TiWSe₂ in #164 by GGA-PBE => volume per atom 16.9 Å3/atom
ordered W₀.₂₅Mo₀.₇₅Se₂ in #187, +0.5% (0001) biaxial strain by LDA => volume per atom 19.5 Å3/atom
CdSnO₂ in #99 by r2SCAN+rVV10 => volume per atom 16.6 Å3/atom
Cs₂ZrF₄Br₂ in #123, uniaxially strained by +1% along [001] by GGA-PBEsol => volume per atom 25.6 Å3/atom
MnS in #194, uniaxially strained by -2.4% along [0001] by PET-OMat-S (machine-learned potential) => volume per atom 14.7 Å3/atom [experimental value: unstrained MnS (F-43m): volume = 21.95 Å³/atom (diffraction)]
ε-InSe in #187, -3% (0001) biaxial strain by PET-OMAD-S+D3(BJ) (machine-learned potential) => volume per atom 26.2 Å3/atom
Sr2HfSnO6 in P4/mmm, at 9 GPa by LDA => volume per atom 12.7 Å3/atom
ordered In₀.₅Ga₀.₅FeO₃ in #164 by GGA-PBE => volume per atom 11.4 Å3/atom